Calculated properties

Compound & Space group & System & Method & Remark & Result & experiment \\
\hline
Hf$_2$Mo$_3$VC$_6$ (hafnium molybdenum vanadium carbide) & P3m1 & - & DFT-PBEsol & - & D(E) averaged from about 0.4 eV below to about 0.4 eV above E$_F$ 0.441 states/eV per atom & - \\
ordered SnS$_{0.5}$Se$_{0.5}$ & R$\bar{3}$m & - & PET-OMAD-S (machine-learned potential) & - & ΔH$_f$ -0.45 eV atom⁻¹ & - \\
Na$_2$HfWO$_6$ (sodium hafnium tungsten oxide) & R$\bar{3}$ & - & MACE-MPA-0 (machine-learned potential) & - & elastic stiffness c44 10.90 GPa; VRH Poisson's ratio 0.378; polycrystalline P-wave velocity 5.006 km s⁻¹; aggregate shear-wave velocity V$_S$ 2.219 km s⁻¹; θ$_D$ from elastic constants 321.6 K & - \\
Mg-Ag-Zn-Ga compound MgAg$_4$Zn$_2$Ga & P4/mmm & - & MACE-MPA-0 (machine-learned potential) & doubtful: it relaxed to a cell whose proportions differ from the given one's by over 8%; without LO-TO splitting & highest optical phonon frequency at Γ 230 cm^-1 & - \\
ordered Zr$_{0.5}$Hf$_{0.5}$V$_2$ & F$\bar{4}$3m & - & PET-MAD-S 1.6 (machine-learned potential) & - & lowest zone-centre optic mode frequency (negative when imaginary) 60.17 cm^-1 & - \\
Ca$_7$MgSeSTe$_6$ & Pm & - & DFT-r2SCAN & - & density ρ 3.355 g/cm3; mean nearest-neighbour (NN) spacing 2.829 Å; a-axis length 6.297 Å; b 10.29 Å; c lattice constant 9.026 Å; conventional unit cell angle β 90.06 degrees & - \\
Zn-Cu-Ag compound ZnCuAg$_4$ & C2/m & - & DFT-r2SCAN & - & theoretical energy gap 0.00 eV & - \\
PoCl & C2/m & - & r²SCAN+rVV10 & - & conduction-band effective mass 0.23 m0 & - \\
HfWCS & P$\bar{6}$m2 & - & PBEsol+SOC & - & D(E) averaged from about 0.2 eV below to about 0.2 eV above E$_F$ 0.406 states/eV per atom & - \\
B1 cadmium(II) oxide & - & -1.5% (110) biaxial strain & DFT-HSE06 & - & V/N 12.8 Å3/atom & unstrained CdO (Fm-3m): volume 12.94 Å³/atom (diffraction) \\
V$_4$C$_2$AsSe & P$\bar{6}$m2 & - & DFT-PBEsol & - & V/N 11.7 Å3/atom & - \\
ordered CdSn$_{0.5}$Ge$_{0.5}$N$_2$ & I$\bar{4}$ & - & DFT-HSE06 & - & ΔH$_f$ 0.14 eV atom⁻¹ & - \\
HfPb$_2$GeO$_8$ & Cmmm & - & DFT-PBEsol & - & orientationally averaged effective hole mass (harmonic average) 1.855 m0; Voigt–Reuss–Hill shear modulus 73.18 GPa; E$_{VRH}$ 192.4 GPa; VRH Poisson's ratio 0.315; polycrystalline P-wave velocity 5.548 km s⁻¹ & - \\
ordered BeGeP$_{1.5}$Sb$_{0.5}$ & C2 & - & DFT-HSE06 & - & density ρ 4.108 g/cm3; mean nearest-neighbour (NN) spacing 2.242 Å; a-axis length 11.94 Å; b 5.344 Å; c lattice constant 5.348 Å; conventional unit cell angle β 116.5 degrees & - \\
Cd-Au-Ag compound Cd$_2$AuAg & Fm$\bar{3}$m & - & DFT (LDA) & - & D(E) averaged from about 0.2 eV below to about 0.2 eV above E$_F$ 0.251 states/eV per atom; average Fermi velocity 14.46 10⁵ m/s & - \\
Ba$_3$In$_2$O$_6$ (barium indium oxide) & I4/mmm & - & DFT-PBEsol & - & low-frequency dielectric constant 28.6 & - \\
In4GaSb5 & I-4 & - & DFT-r2SCAN & - & ΔH$_f$ -0.24 eV atom⁻¹ & - \\
La$_3$TaO$_7$ (lanthanum tantalum oxide) & C222$_1$ & - & DFT-PBEsol & - & low-frequency dielectric constant 47.2 & - \\
ordered In$_{0.8}$Al$_{0.2}$Sb & I$\bar{4}$m2 & - & DFT-HSE06 & - & theoretical direct band gap 0.632 eV; orientationally averaged effective hole mass (harmonic average) 0.087 m0 & - \\
Pd-Cu compound Pd$_2$Cu & I4/mmm & - & DFT-r2SCAN & - & basal-plane resistivity scaling figure of merit (ρ$_{0λ}$) 6.953 10⁻¹⁶ Ω m²; ρλ figure of merit for c-axis transport 10.43 10⁻¹⁶ Ω m² & - \\
ScBrCl$_2$ & P1 & - & HSE06+D3 & - & theoretical energy gap 4.73 eV & - \\
B$_5$P$_2$AsSb$_2$ & C2 & - & PET-OMat-S (machine-learned potential) & - & Voigt–Reuss–Hill shear modulus 109.0 GPa; E$_{VRH}$ 252.1 GPa; VRH Poisson's ratio 0.157; H$_V$ (empirical estimate) 16.45 GPa; polycrystalline P-wave velocity 7.347 km s⁻¹; aggregate shear-wave velocity V$_S$ 4.687 km s⁻¹ & - \\
TaW2 & Fd-3m & - & PET-MAD-S 1.6 (machine-learned potential) & - & V/N 17.1 Å3/atom & - \\
Na$_2$CrSnI$_6$ (sodium chromium tin iodide) & R3 & - & DFT (LDA) & - & ΔH$_f$ -0.94 eV atom⁻¹ & - \\
CaLaPdZn & F-43m & on the lattice of CaLaPdAu & DFT-r2SCAN & - & bulk resistivity at room temperature 30.8 micro-ohm cm & - \\
Sc4AsP2Bi & P2/m & - & DFT (LDA) & doubtful: it includes the strain energy of another functional's geometry & ΔH$_f$ -1.29 eV atom⁻¹ & - \\
TiNi2 & Fd-3m & -0.8% uniaxial strain along [001] & PET-OMAD-S (machine-learned potential) & - & E(ε) − E(0) 0.462 meV/atom; uniaxial stress (tension positive) -1.486 GPa & - \\
Ca$_2$MgNSb & P4/mmm & - & DFT-r2SCAN & - & elastic stiffness c44 68.82 GPa; VRH Poisson's ratio 0.175; polycrystalline P-wave velocity 6.114 km s⁻¹; aggregate shear-wave velocity V$_S$ 3.838 km s⁻¹; θ$_D$ from elastic constants 457.8 K & - \\
AlGa3Sb2As2 & P3m1 & at 4 GPa & DFT-HSE06 & - & theoretical direct band gap 0.412 eV & - \\
Ba$_2$CaTa$_2$O$_8$ (barium calcium tantalum oxide) & R$\bar{3}$m & - & DFT-HSE06 & doubtful & orientationally averaged effective hole mass (harmonic average) 2.592 m0 & - \\
Mg-Zr compound MgZr$_3$ & Cmcm & - & PET-MAD-S 1.6 (machine-learned potential) & - & V/N 22.9 Å3/atom & - \\
Hf-Pd-Cd compound HfPd$_6$Cd & P4/mmm & - & PET-OMat-S (machine-learned potential) & - & lowest zone-centre optic mode frequency (negative when imaginary) 88.75 cm^-1 & - \\